DFT results

| Compound | Symmetry | Case | observed | Functional | Remark | Result |
|---|---|---|---|---|---|---|
| ordered AlSe₀.₅S₀.₅ | P6̄m2, #187 | - | - | PET-OMat-S+D3(BJ) (machine-learned potential) | without LO-TO splitting | top zone-centre optical mode 470 cm^-1 |
| Ti-Zn compound Ti₃Zn | Pmm2, #25 | biaxially strained by +0.75% in the (001) plane | - | WC | - | atomic volume 16.1 Å3/atom |
| Mn-Ni-Zn compound MnNi₂Zn | Pmmm, #47 | - | - | optB88-vdW | doubtful: it relaxed to a cell whose proportions differ from the given one's by over 8% | atomic volume 11.9 Å3/atom |
| Ir-Ru-Co compound IrRu₂Co | P6̄m2, #187 | - | - | PBEsol | - | D(E) averaged from about 0.2 eV below to about 0.2 eV above EF 0.953 states/eV per atom; spin polarization around the Fermi energy 1.61 %; largest local magnetic moment (spin contribution) 1.093 μB; direction-averaged ωp 6.754 eV; intraband plasma frequency ωp (E ∥ ab) 7.152 eV; Drude ħω_p (c-axis component) 5.875 eV |
| Ba2FeTeO6 | Fm-3m | - | - | PBEsol | doubtful | D(E) averaged from about 0.2 eV below to about 0.2 eV above EF 0.170 states/eV per atom; spin polarization around the Fermi energy -81.72 % |
| ordered Sn₁.₅Ge₂.₅C | Imm2, #44 | biaxially strained by +1.5% in the (001) plane | - | PBE | - | atomic volume 22.3 Å3/atom |
| 4H-Ge | P6₃/mmc, #194 | biaxially strained by -3% in the (0001) plane | - | PBE0 | - | calculated Eg (direct) 1.242 eV |
| PbSn | Pm-3m | - | - | LDA | - | heat of formation 0.04 eV atom⁻¹ |
| NbVN₂ (niobium vanadium nitride) | P6̄, #174 | - | - | PBEsol | without LO-TO splitting | top zone-centre optical mode 664 cm^-1 |
| Pb₂NbTiO₆ (lead niobium titanium oxide) | P4/mmm, #123 | - | - | PBE | - | atomic volume 13.1 Å3/atom |
| PtNi₃PbSi (platinum nickel lead silicide) | P3m1, #156 | - | - | vdW-DF2 | - | calculated bandgap 0.00 eV |
| Ga₆SbAs₅ | P3m1, #156 | biaxially strained by +1.5% in the (112̄0) plane | - | PBEsol | - | atomic volume 24.4 Å3/atom |
| Sn₂GeS₃ | P3̄m1, #164 | - | - | PET-MAD-S 1.6 (machine-learned potential) | - | atomic volume 23.1 Å3/atom |
| ordered AlTe₀.₅Se₀.₃₇₅S₀.₁₂₅ | P3m1, #156 | biaxially strained by -3.6% in the (0001) plane | - | HSE06@PBE | - | calculated Eg (direct) 2.040 eV |
| LiCl (lithium chloride) | F4̄3m, #216 | - | LiCl (Fm-3m): Poisson's ratio 0.244 (single crystal, 300 K); LiCl (NaCl structure, Fm-3m): Young's modulus 47.97 GPa (polycrystal, 298 K, Voigt-Reuss-Hill average of single-crystal constants, from single-crystal elastic constants); LiCl (rock salt, Fm-3m): shear modulus 19.23 GPa (295 K, Hill average of measured single-crystal constants, ultrasonic pulse) | SevenNet-0 (machine-learned potential) | - | Hill-averaged shear modulus GH 7.62 GPa; modulus of elasticity (Hill average) 20.49 GPa; C11 27.35 GPa; C12 19.12 GPa; C44 11.51 GPa; Poisson's ratio νH in the Hill approximation 0.344 |
| RbYCdN₂ (rubidium yttrium cadmium nitride) | Ima2, #46 | - | - | revTPSS | doubtful: it includes the strain energy of another functional's geometry | E − E(P4̄m2 ordering) 105.6 meV/atom |
| Fe-Co-Pt compound Fe₂CoPt | R3m, #160 | - | - | PBE | - | cell parameter a 2.695 Å; c lattice constant 24.70 Å; calculated density 11.72 g cm⁻³; mean nearest-neighbour (NN) spacing 2.511 Å |
| BiAsSTe2 | R3m | on the lattice of BiSbSTe2 | - | PBE+D3(BJ) | - | minimum optical phonon frequency ω_min at the Γ point (imaginary modes negative) 28.87 cm^-1 |
| ZrSi₅N₈ | Pm, #6 | - | - | SevenNet-0 (machine-learned potential) | - | heat of formation -1.06 eV atom⁻¹ |
| PtFe | Pm-3m | on the lattice of CoFe | unstrained PtFe (P4/mmm): shear modulus 90.5 GPa (293 K, electromagnetic acoustic resonance), Young's modulus 237.2 GPa (293 K, electromagnetic acoustic resonance), Poisson's ratio 0.31 (293 K, electromagnetic acoustic resonance) | EAM (force field) | - | Hill-averaged shear modulus GH 113.5 GPa; modulus of elasticity (Hill average) 309.9 GPa; C11 464.6 GPa; C12 345.2 GPa; C44 174.2 GPa; Poisson's ratio νH in the Hill approximation 0.366 |
| ordered Sc₀.₅Al₀.₅BN₂ | P1, #1 | 67% unlike-species pairs, P1 ordering | - | LDA | - | conduction-band effective mass 0.96 m_e |
| Hf₂TiS₆ (hafnium titanium sulfide) | - | 2D sheet | - | PBEsol | - | electron affinity (EA) 5.59 eV |
| TiSi (titanium silicide) | Cmmm, #65 | biaxially strained by +3% in the (010) plane | - | PBEsol | - | D(E) averaged from about 0.2 eV below to about 0.2 eV above EF 0.507 states/eV per atom; direction-averaged in-plane stress σip (positive for tension) 3.878 GPa |
| Sn2GeSi2 | Imm2 | - | - | PBEsol | - | atomic volume 25.9 Å3/atom |